Calculated properties

1. Ga3PAs2 (P3m1): r²SCAN theoretical lowest direct band-gap energy E<sub>dir</sub> 1.017 eV
2. GaN (gallium nitride): HSE06 theoretical lowest direct band-gap energy E<sub>dir</sub> 3.230 eV [measured: band gap = 3.44 eV (direct)]
3. ordered Sn<sub>0.5</sub>Si<sub>0.5</sub>O<sub>2</sub> (F-43m): PBE0 theoretical lowest direct band-gap energy E<sub>dir</sub> 5.418 eV
4. ordered GeS<sub>0.25</sub>Se<sub>0.75</sub> (Pm), -3% biaxial strain in the (001) plane: GW (G0W0 from PBE) theoretical lowest direct band-gap energy E<sub>dir</sub> 0.741 eV
5. InSc<sub>2</sub>YN<sub>4</sub> (P4mm): HSE06 theoretical lowest direct band-gap energy E<sub>dir</sub> 1.416 eV
6. cubic aluminum nitride (F-43m), -2% biaxial strain in the (111) plane: PW91 theoretical lowest direct band-gap energy E<sub>dir</sub> 4.229 eV [measured: AlN (F-43m): smallest direct gap = 5.93 eV (film, spectroscopic ellipsometry)]
7. Sb<sub>2</sub>O<sub>5</sub> (antimony pentoxide) (P2<sub>1</sub>/c): PBEsol theoretical lowest direct band-gap energy E<sub>dir</sub> 0.437 eV
8. SiGe (P3m1): SCAN theoretical lowest direct band-gap energy E<sub>dir</sub> 1.360 eV
9. Li2TaNbO6 (R3), +3.38% shear strain between [11-20] and [0001]: HSE06@PBE theoretical lowest direct band-gap energy E<sub>dir</sub> 5.468 eV
10. cubic CsPbBr3 (Pm-3m): HSE06 theoretical lowest direct band-gap energy E<sub>dir</sub> 2.493 eV
11. MoBi<sub>2</sub>O<sub>6</sub> (Cmce), at 4 GPa: r²SCAN theoretical lowest direct band-gap energy E<sub>dir</sub> 0.333 eV
12. V<sub>3</sub>Bi<sub>3</sub>N<sub>8</sub> (Pm), +2.4% uniaxial strain along [100], other dimensions held: PBE theoretical lowest direct band-gap energy E<sub>dir</sub> 0.789 eV
13. ScInSe<sub>3</sub> (P6<sub>3</sub>/mmc): B3LYP theoretical lowest direct band-gap energy E<sub>dir</sub> 1.348 eV
14. Al<sub>2</sub>Zn<sub>2</sub>S<sub>5</sub> (P-3m1): PBE+D3(BJ) theoretical lowest direct band-gap energy E<sub>dir</sub> 0.821 eV
15. SnAg<sub>2</sub>BaS<sub>4</sub> (I222), +6.75% shear strain between [100] and [010]: revPBE theoretical lowest direct band-gap energy E<sub>dir</sub> 1.129 eV
16. ordered Ga<sub>0.5</sub>Al<sub>0.5</sub>N (Pmn2<sub>1</sub>), -2.4% uniaxial strain along [100]: HSE06@PBE theoretical lowest direct band-gap energy E<sub>dir</sub> 3.974 eV
17. Zn<sub>4</sub>GeSiO<sub>8</sub> (I-4), -1% uniaxial strain along [110]: PBEsol+D3 theoretical lowest direct band-gap energy E<sub>dir</sub> 2.316 eV
18. BaCaHf$_{2}$O$_{6}$ (P4/mmm, #123), at 10 GPa: HSE06@PBE theoretical lowest direct band-gap energy E<sub>dir</sub> 5.777 eV
19. LaP<sub>3</sub>O<sub>9</sub> (lanthanum metaphosphate) (C222<sub>1</sub>): r²SCAN theoretical lowest direct band-gap energy E<sub>dir</sub> 5.835 eV
20. Zn<sub>2</sub>HgSeTe<sub>2</sub> (P3m1), +4.5% biaxial strain in the (10-10) plane, other dimensions held: PBEsol (remark: doubtful: the gap is so narrow that the bands may be crossed or inverted) theoretical lowest direct band-gap energy E<sub>dir</sub> 0.111 eV
21. PbMgGe<sub>2</sub>N<sub>4</sub> (Cm): PBE0@PBE theoretical lowest direct band-gap energy E<sub>dir</sub> 3.138 eV
22. Zr<sub>2</sub>LaNaO<sub>6</sub> (Imm2): r²SCAN theoretical lowest direct band-gap energy E<sub>dir</sub> 4.363 eV
23. Al2SeS (P-6m2), on the lattice of Ga2SeS: LDA theoretical lowest direct band-gap energy E<sub>dir</sub> 2.043 eV
24. ordered Ge<sub>0.25</sub>Si<sub>0.75</sub>O<sub>2</sub> (C2), +1.2% uniaxial strain along [010]: HSE06@PBE theoretical lowest direct band-gap energy E<sub>dir</sub> 6.721 eV
25. B<sub>3</sub>PSb<sub>2</sub> (P3m1): HSE06 theoretical lowest direct band-gap energy E<sub>dir</sub> 1.707 eV
26. ZrBr4 (P2/c), +3% biaxial strain in the (001) plane: HSE06@PBE theoretical lowest direct band-gap energy E<sub>dir</sub> 4.294 eV
27. zircon (ZrSiO<sub>4</sub>): HSE06 theoretical lowest direct band-gap energy E<sub>dir</sub> 6.841 eV
28. ZnCdSSe (P3m1), +1% biaxial strain in the (0001) plane: HSE06@PBE theoretical lowest direct band-gap energy E<sub>dir</sub> 1.987 eV [measured: Cd0.5Zn0.5S0.5Se0.5 (wurtzite, P63mc): band gap = 2.43 eV (film, 300 K, optical transmission)]
29. cubic barium fluoride, +1.6% uniaxial strain along [111]: PBEsol0 theoretical lowest direct band-gap energy E<sub>dir</sub> 9.327 eV [measured: unstrained BaF2 (fluorite, Fm-3m): smallest direct gap = 11.0 eV (single crystal, Γ15-Γ1 interband transition, above exciton peak, reflection spectra)]
30. NbBiBa<sub>2</sub>O<sub>6</sub> (Pmm2): HSE06@PBE theoretical lowest direct band-gap energy E<sub>dir</sub> 3.365 eV [measured: NbBiBa2O6 (double perovskite, R-3): smallest direct gap = 3.24 eV (film, UV-vis transmission and reflection)]
31. AgLaO<sub>2</sub> (P6<sub>3</sub>/mmc): GW (G0W0 from PBE) theoretical lowest direct band-gap energy E<sub>dir</sub> 4.220 eV
32. Zn<sub>4</sub>RbAs<sub>3</sub> (P4/mmm), +1.5% biaxial strain in the (001) plane, other dimensions held: PBE0 theoretical lowest direct band-gap energy E<sub>dir</sub> 1.044 eV [measured: unstrained Zn4RbAs3 (P4/mmm): band gap = 0.58 eV (polycrystal, Arrhenius fit of intrinsic resistivity above 595 K)]